Simulation summary

Crystal & Space group & Case & experiment & Theory & Remark & Result \\
\hline
ZnP2 & Pna21 & As substituting for P (site 1 of 2), 1 in 16 & undoped ZnP2 (P41212): band gap 2.14 eV (300 K, indirect absorption edge) & DSH & - & calculated widest gap in the density of states around E$_{F}$ 2.019 eV; calculated E$_{gap}$ (HOMO-LUMO) 2.019 eV \\
BaCuN & P$\bar{1}$, no. 2 & - & - & HSE06 & - & calculated widest gap in the density of states around E$_{F}$ 0.662 eV; calculated E$_{gap}$ (HOMO-LUMO) 0.662 eV \\
Cs$_{3}$F$_{6}$Rh & R$\bar{3}$, no. 148 & - & - & DD-r2SCANH & - & calculated widest gap in the density of states around E$_{F}$ 7.683 eV; calculated E$_{gap}$ (HOMO-LUMO) 7.683 eV \\
BO$_{7}$PZn$_{3}$ & Cm, no. 8 & S$_{\mathrm{O}}$ (site 1 of 9), 1 in 28 & - & r2SCAN & - & calculated widest gap in the density of states around E$_{F}$ 3.678 eV; calculated E$_{gap}$ (HOMO-LUMO) 3.678 eV \\
Al$_{3}$AsGa$_{3}$P$_{5}$ & P2, no. 3 & - & - & HSE06 & - & calculated widest gap in the density of states around E$_{F}$ 2.171 eV; calculated E$_{gap}$ (HOMO-LUMO) 2.171 eV \\
HfO$_{6}$Pt$_{2}$ & P$\bar{3}$1m, no. 162 & neutral V$_{\mathrm{O}}$, 27-atom cell & - & r2SCAN & - & calculated widest gap in the density of states around E$_{F}$ 1.216 eV; calculated E$_{gap}$ (HOMO-LUMO) 1.216 eV \\
Ag$_{3}$KSe$_{4}$Zr & P$\bar{4}$3m, no. 215 & - & - & r2SCAN+D3(BJ) & - & calculated widest gap in the density of states around E$_{F}$ 1.560 eV; calculated E$_{gap}$ (HOMO-LUMO) 1.560 eV \\
double perovskite Ca$_{3}$O$_{6}$Te & - & As$_{\mathrm{O}}$ (site 2 of 3), 1 in 24 & - & PBEsol & - & calculated widest gap in the density of states around E$_{F}$ 1.505 eV; calculated E$_{gap}$ (HOMO-LUMO) 0.459 eV \\
Cd4STe3 & Amm2 & - & - & r2SCAN+SOC & - & calculated widest gap in the density of states around E$_{F}$ 0.454 eV; calculated E$_{gap}$ (HOMO-LUMO) 0.454 eV \\
Mg$_{2}$O$_{7}$V$_{2}$ & C2/m, no. 12 & - & - & HSE12s & - & calculated widest gap in the density of states around E$_{F}$ 4.384 eV; calculated E$_{gap}$ (HOMO-LUMO) 4.384 eV \\
ordered Cd$_{0.8}$Zn$_{0.2}$S & I$\bar{4}$, no. 82 & N$_{\mathrm{S}}$ (next to 4 Cd), 6.67% N & - & DD-RSH-CAM & - & calculated widest gap in the density of states around E$_{F}$ 1.213 eV; calculated E$_{gap}$ (HOMO-LUMO) 0.800 eV; total spin magnetic moment of the cell 0.999 μ_B; maximum local spin moment 0.515 μ_B \\
Br$_{3}$SnTl & Cmcm, no. 63 & S$_{\mathrm{Br}}$ (4-fold site), 1 in 18 & - & r2SCAN+rVV10 & - & calculated widest gap in the density of states around E$_{F}$ 1.285 eV; calculated E$_{gap}$ (HOMO-LUMO) 0.000 eV \\
delafossite AgAlO$_{2}$ & R$\bar{3}$m, no. 166 & - & optical gap 3.6 eV (powder, diffuse reflectance) & HSE06 & - & calculated widest gap in the density of states around E$_{F}$ 2.810 eV; calculated E$_{gap}$ (HOMO-LUMO) 2.810 eV \\
Rb2Se5 & C2/m & neutral Se vacancy (4-fold site), 28-atom cell & - & PBEsol & - & calculated widest gap in the density of states around E$_{F}$ 0.610 eV; calculated E$_{gap}$ (HOMO-LUMO) 0.000 eV \\
TlSe-type In$_{0.5}$Ga$_{0.5}$Te & - & - & - & HSE06 & - & calculated widest gap in the density of states around E$_{F}$ 0.226 eV; calculated E$_{gap}$ (HOMO-LUMO) 0.226 eV \\
ordered GaP$_{0.6}$As$_{0.4}$ & Cm, no. 8 & - & GaP0.6As0.4 (alloy, F-43m): band gap 2.1 eV (300 K) & vdW-DF-C09 & - & calculated widest gap in the density of states around E$_{F}$ 1.295 eV; calculated E$_{gap}$ (HOMO-LUMO) 1.295 eV \\
scheelite-type LuVO4 & I41/a & - & LuVO4 (I41/amd): band gap 3.87 eV (luminescence excitation spectra) & r2SCAN+D3(BJ)-ATM & - & calculated widest gap in the density of states around E$_{F}$ 2.945 eV; calculated E$_{gap}$ (HOMO-LUMO) 2.945 eV \\
MgPb$_{3}$S$_{4}$ & R$\bar{3}$m, no. 166 & neutral V$_{\mathrm{S}}$ (next to 6 Pb), 32-atom cell & - & r2SCAN & - & calculated widest gap in the density of states around E$_{F}$ 0.595 eV; calculated E$_{gap}$ (HOMO-LUMO) 0.595 eV \\
MnNiF6 & R-3 & Ti substituting for Mn, 1 in 4 & - & PBE0 & - & calculated widest gap in the density of states around E$_{F}$ 4.249 eV; calculated E$_{gap}$ (HOMO-LUMO) 4.249 eV; total spin magnetic moment of the cell 17 μ_B; maximum local spin moment 2.945 μ_B \\
O$_{4}$SiZn$_{2}$-V & Imma, no. 74 & As$_{\mathrm{Zn}}$ (site 2 of 3), 1 in 8 & undoped O4SiZn2 (willemite, R-3): band gap 5.4 eV & HSE06 & - & calculated widest gap in the density of states around E$_{F}$ 3.511 eV; calculated E$_{gap}$ (HOMO-LUMO) 0.000 eV \\
ordered Cd$_{0.25}$Zn$_{0.75}$O & I$\bar{4}$2m, no. 121 & Ga$_{\mathrm{Cd}}$, 1 in 4 & Cd0.25Zn0.75O (alloy, P63mc): band gap 2.46 eV (film, near-band-edge luminescence) & HSE06 & - & calculated widest gap in the density of states around E$_{F}$ 1.678 eV; calculated E$_{gap}$ (HOMO-LUMO) 0.000 eV \\
Mg2RuH6 & Fm-3m & - & - & PBEsol & - & calculated widest gap in the density of states around E$_{F}$ 2.981 eV; calculated E$_{gap}$ (HOMO-LUMO) 2.981 eV \\
Ge$_{2}$PtSe$_{2}$Te$_{2}$ & - & Sb$_{\mathrm{Ge}}$ in a sheet, 1 in 10 & - & HSE06 & - & calculated widest gap in the density of states around E$_{F}$ 0.963 eV; calculated E$_{gap}$ (HOMO-LUMO) 0.000 eV \\
Cu$_{2}$O$_{2}$Sr & I4$_{1}$/amd, no. 141 & Rh$_{\mathrm{Cu}}$, 1 in 12 & undoped Cu2O2Sr (tetragonal, I41/amd): band gap 3.3 eV (direct) & TM & doubtful & calculated widest gap in the density of states around E$_{F}$ 0.893 eV; calculated E$_{gap}$ (HOMO-LUMO) 0.062 eV \\
GeO$_{4}$Ti & Pmc2$_{1}$, no. 26 & Se$_{\mathrm{O}}$ (next to 2 Ge and 1 Ti), 1 in 16 & - & r2SCAN50 & - & calculated widest gap in the density of states around E$_{F}$ 6.740 eV; calculated E$_{gap}$ (HOMO-LUMO) 6.740 eV \\
cubic CdTe & - & - & band gap 1.5 eV (bulk) & r2SCAN & - & calculated widest gap in the density of states around E$_{F}$ 1.157 eV; calculated E$_{gap}$ (HOMO-LUMO) 1.157 eV \\
Cu$_{2}$Se$_{2}$SiTe$_{2}$Zn & C2, no. 5 & In$_{\mathrm{Zn}}$, 25% In & - & DD-PBE0 & doubtful & calculated widest gap in the density of states around E$_{F}$ 0.383 eV; total spin magnetic moment of the cell 0.000 μ_B; maximum local spin moment 0.000 μ_B \\
β-Ni$_{2}$O$_{7}$P$_{2}$ & - & neutral V$_{\mathrm{O}}$ (site 1 of 3), 33-atom cell & - & N12 & not the ground state & calculated widest gap in the density of states around E$_{F}$ 0.605 eV; calculated E$_{gap}$ (HOMO-LUMO) 0.605 eV \\
chalcopyrite AgAlSe2 & I-42d & Rh substituting for Al, 1 in 8 & undoped AgAlSe2 (chalcopyrite, I-42d): band gap 2.55 eV & HSE06 & doubtful & calculated widest gap in the density of states around E$_{F}$ 0.729 eV \\
layered antiperovskite I$_{2}$Na$_{4}$O & - & Te$_{\mathrm{I}}$, 1 in 10 & - & HSE06 & - & calculated widest gap in the density of states around E$_{F}$ 3.240 eV; calculated E$_{gap}$ (HOMO-LUMO) 0.000 eV; total spin magnetic moment of the cell 1 μ_B; maximum local spin moment 0.336 μ_B \\
HfPt$_{2}$S$_{3}$Se$_{3}$ & - & 2D slab & - & r2SCAN+rVV10 & - & calculated widest gap in the density of states around E$_{F}$ 0.888 eV; calculated E$_{gap}$ (HOMO-LUMO) 0.888 eV \\
ZB AsIn & - & Ru$_{\mathrm{In}}$, 1 in 16 & undoped AsIn (F-43m): band gap 0.36 eV & r2SCAN & - & calculated widest gap in the density of states around E$_{F}$ 0.320 eV; calculated E$_{gap}$ (HOMO-LUMO) 0.000 eV \\